First-principles data

compound  space group  case  method  remark  result  experiment
21R-SiC  R3m  +0.8% biaxial strain in the (10-10) plane  GGA-PBEsol  -  c-axis length 53.32 Å; calculated density 3.174 g/cm³; mean nearest-neighbor separation 1.889 Å; minimum first-shell coordination distance d_min of C 1.889 Å; maximum first-shell C–neighbour separation r_max 1.907 Å; out-of-plane strain ε⊥ for the (10-10) orientation -0.273 %  unstrained SiC (21R, R3m): a = 3.08, c = 52.89 Å; unstrained SiC (hexagonal, P63mc): density = 3.16 g/cm³
Cd5S4Se  R3m  -0.8% biaxial strain in the (10-10) plane  GGA-PBEsol  -  c-axis length 50.58 Å; calculated density 5.053 g/cm³; mean nearest-neighbor separation 2.528 Å; minimum first-shell coordination distance d_min of Se 2.596 Å; maximum first-shell Se–neighbour separation r_max 2.624 Å; out-of-plane strain ε⊥ for the (10-10) orientation 0.901 %  -
Mo3InSe3  P63/m  -3% uniaxial strain along [11-20]  GGA-PBE  -  c-axis length 4.521 Å; calculated density 6.673 g/cm³; mean nearest-neighbor separation 2.725 Å; minimum first-shell coordination distance d_min of Se 2.614 Å; maximum first-shell Se–neighbour separation r_max 2.713 Å; ⟨ε⊥⟩ 0.899 %  unstrained Mo3InSe3 (Tl2Mo6Se6 type, P63/m): a = 8.835, c = 4.492 Å (single crystal, X-ray diffraction)
zinc monoxide  P4/mmm  -2% biaxial strain in the (001) plane  rev-vdW-DF2  doubtful  c-axis length 3.557 Å; out-of-plane strain ε⊥ for the (001) orientation -0.372 %  -
CoSbO4  I-4m2  +1.6% biaxial strain in the (100) plane  GGA-PBE  -  c-axis length 9.489 Å; calculated density 5.525 g/cm³; mean nearest-neighbor separation 1.948 Å; minimum first-shell coordination distance d_min of Co 1.905 Å; maximum first-shell Co–neighbour separation r_max 2.023 Å; out-of-plane strain ε⊥ for the (100) orientation -0.697 %  -
AgBSi  P63/mmc  -  GGA-PBEsol  doubtful  c-axis length 8.092 Å  -
Zr3O  P6322  +1% biaxial strain in the (10-10) plane  GGA-PBEsol  -  c-axis length 5.210 Å; calculated density 6.829 g/cm³; mean nearest-neighbor separation 2.251 Å; minimum first-shell coordination distance d_min of Zr 2.250 Å; maximum first-shell Zr–neighbour separation r_max 2.274 Å; out-of-plane strain ε⊥ for the (10-10) orientation -0.960 %  Zr3O (P6322): a = 5.617, c = 5.185 Å (powder, doped, neutron diffraction)
Hf3Ru3As2P  P-6  -3% biaxial strain in the (11-20) plane  GGA-PBEsol  -  c-axis length 3.748 Å; calculated density 12.54 g/cm³; mean nearest-neighbor separation 2.499 Å; minimum first-shell coordination distance d_min of Hf 2.619 Å; maximum first-shell Hf–neighbour separation r_max 3.573 Å; out-of-plane strain ε⊥ for the (11-20) orientation 2.936 %  -
ferroelectric LiNbO3  R3c  +0.8% biaxial strain in the (10-10) plane  GGA-PBEsol  -  c-axis length 13.93 Å; calculated density 4.623 g/cm³; mean nearest-neighbor separation 1.917 Å; minimum first-shell coordination distance d_min of O 1.878 Å; maximum first-shell O–neighbour separation r_max 2.262 Å; out-of-plane strain ε⊥ for the (10-10) orientation -0.518 %  unstrained LiNbO3 (R3c): a = 5.148, c = 13.863 Å (single crystal, congruent composition), density = 4.64 g/cm³ (298 K)
CuPt-ordered Ga2PAs  R3m  -1% uniaxial strain along [11-20]  GGA-PBE  -  c-axis length 19.52 Å; calculated density 4.604 g/cm³; mean nearest-neighbor separation 2.406 Å; minimum first-shell coordination distance d_min of As 2.447 Å; maximum first-shell As–neighbour separation r_max 2.484 Å; ⟨ε⊥⟩ 0.214 %  -
NbTiN2  P4/mmm  -1% biaxial strain in the (100) plane  GGA-PBEsol  -  c-axis length 4.261 Å; calculated density 7.144 g/cm³; mean nearest-neighbor separation 2.131 Å; minimum first-shell coordination distance d_min of N 2.131 Å; maximum first-shell N–neighbour separation r_max 2.146 Å; out-of-plane strain ε⊥ for the (100) orientation 0.748 %  -
tetragonal silicon(IV) sulfide  -  -1.5% uniaxial strain along [100]  GGA-PBEsol  -  c-axis length 8.711 Å; calculated density 2.374 g/cm³; mean nearest-neighbor separation 2.140 Å; minimum first-shell coordination distance d_min of Si 2.140 Å; maximum first-shell Si–neighbour separation r_max 2.141 Å; ⟨ε⊥⟩ 0.274 %  unstrained SiS2 (I-42d): a = 5.42, c = 8.718 Å (X-ray diffraction); unstrained SiS2 (orthorhombic, Ibam): density = 2.02 g/cm³
YZnGaO4  R3m  -0.8% biaxial strain in the (10-10) plane  GGA-PBEsol  -  c-axis length 24.83 Å; calculated density 5.625 g/cm³; mean nearest-neighbor separation 1.974 Å; minimum first-shell coordination distance d_min of Zn 1.951 Å; maximum first-shell Zn–neighbour separation r_max 2.036 Å; out-of-plane strain ε⊥ for the (10-10) orientation 0.902 %  -
Sr2AlTaO6  P4/mmm  -0.5% uniaxial strain along [100]  GGA-PBEsol  -  c-axis length 7.803 Å; calculated density 6.659 g/cm³; mean nearest-neighbor separation 2.075 Å; minimum first-shell coordination distance d_min of Sr 2.577 Å; maximum first-shell Sr–neighbour separation r_max 2.962 Å; ⟨ε⊥⟩ 0.116 %  -
PbSnAs2  R3m  -  GGA-PBEsol  doubtful  c-axis length 17.91 Å  -
MgSnO2  P4mm  -  PBE+D3(BJ)  doubtful  c-axis length 4.572 Å  -